DFT results

SrCuAs (space group P-6m2), (11-20) slab, 6.2 Å film by HSE06 → computed smallest direct gap 0.489 eV
ZrSn₂S₂Se₄ (space group C2/m) by HSE06+D3 → computed smallest direct gap 1.417 eV
WSSe (space group Pmma) by HSE06+D3(BJ) → computed smallest direct gap 1.843 eV, mh* (harmonic average over directions) 0.689 mₑ [experiment: WSSe (alloy, P63/mmc): optical gap 1.77 eV (1 layer, micro-photoluminescence peak)]
K2NiF4-type Ca₂SiO₄, (100) slab, 3.6 Å film by SG4 → computed smallest direct gap 3.635 eV